Calculations on W₂Al [I4/mmm] with OFR2 yield a mean atomic volume of 15 A^3/atom.

With PBEsol, we obtain for ZnCdSn₃O₈ [Cm] a mean atomic volume of 13 A^3/atom.

Calculations on PtTeSe₄ [C2/m] with rVV10 yield a mean atomic volume of 26 A^3/atom.

Calculations on MgZnO2 [R3m] (at 4 GPa) with r2SCAN yield a mean atomic volume of 12 A^3/atom.

With PBEsol, we obtain for Na₂CuPS₄ [I4̄2m] a mean atomic volume of 21 A^3/atom.

Calculations on CdTa₂O₆ [C2/m] with r2SCAN yield a mean atomic volume of 13 A^3/atom.

Calculations on InGa₂Te₂ [R3m] with HSE06 yield a mean atomic volume of 27 A^3/atom.

With vdW-DF2, we obtain for HfZr2 [I4/mmm] a mean atomic volume of 24 A^3/atom.

Calculations on HfSn₂S₆ [P3̄m1] with rev-vdW-DF2 yield a mean atomic volume of 23 A^3/atom.

With HSE12s, we obtain for LuPdP [Amm2] a mean atomic volume of 18 A^3/atom.

Calculations on TiIrZnAl [F4̄3m] with BLYP yield a mean atomic volume of 15 A^3/atom.

With PBEsol, we obtain for Ag₂Se [Cmcm] a mean atomic volume of 18 A^3/atom. Experiment gives Ag2Se (P212121) a volume of 19.86 Å³/atom (290 K, diffraction).

Calculations on TiSn2Se6 [C2/m] with rVV10 yield a mean atomic volume of 26 A^3/atom.

Calculations on Ca₃Zn₂P₄ [C2/m] with HSE06 yield a mean atomic volume of 20 A^3/atom.

With LAK, we obtain for MgCd2HgTe4 [P-42m] a mean atomic volume of 37 A^3/atom.

With r2SCAN, we obtain for CsVOBrCl₃ [P1] (ε_biax = -1% in the (100) plane) a mean atomic volume of 29 A^3/atom.

Calculations on Cu2GaAl2 [P-3m1] with TM yield a mean atomic volume of 14 A^3/atom.

With GAM, we obtain for SrCa₂NAs [P4/mmm] a mean atomic volume of 24 A^3/atom.

Calculations on LaCuOTe [P4/nmm] with LDA yield a mean atomic volume of 19 A^3/atom.

Calculations on Ta₂GeP [Pc] with HSE06 yield a mean atomic volume of 17 A^3/atom.

Calculations on RbAg₃Te₂ [P3̄m1] (ε_biax = +0.8% in the (0001) plane) with PBEsol yield a mean atomic volume of 34 A^3/atom. Experimentally, unstrained RbAg3Te2 (C2/m) has a volume of 28.47 Å³/atom (diffraction).

With HSE06, we obtain for TaWSi2As2 [P4mm] a mean atomic volume of 16 A^3/atom.

Calculations on scheelite-type CaMoO₄ [I4₁/a] with PBEsol yield a mean atomic volume of 13 A^3/atom. When CaMoO4 (I41/a) is measured, the volume is 12.98 Å³/atom (diffraction).

With PBEsol, we obtain for ScZrRuPt [F4̄3m] (ε_biax = +2% in the (001) plane) a mean atomic volume of 17 A^3/atom.

Calculations on Hf₄O [Pm3̄m] with TM yield a mean atomic volume of 18 A^3/atom.

With AM05, we obtain for Li₄Cu [I4/mmm] a mean atomic volume of 16 A^3/atom.

Calculations on Lu₂MoO₆ [I4̄2m] with rev-vdW-DF2+U yield a mean atomic volume of 14 A^3/atom.

With PBEsol, we obtain for CuNb₂S₅O [P1] (under uniaxial strain of +3% in the [010] direction) a mean atomic volume of 21 A^3/atom.

Calculations on ScPdSi [P6̄2m] with MACE-MPA-0 (machine-learned potential) yield a mean atomic volume of 17 A^3/atom.

Calculations on Cd₂Zn₃Te₅ [I4̄m2] with MACE-MPA-0 (machine-learned potential) yield a mean atomic volume of 32 A^3/atom.

Calculations on Nb₂C [P4₂/mnm] with PBEsol yield a mean atomic volume of 14 A^3/atom.

With PET-OMAD-S (machine-learned potential), we obtain for pyrite-type RuS₂ a mean atomic volume of 14 A^3/atom. As measured, it has a volume of 14.72 Å³/atom (diffraction).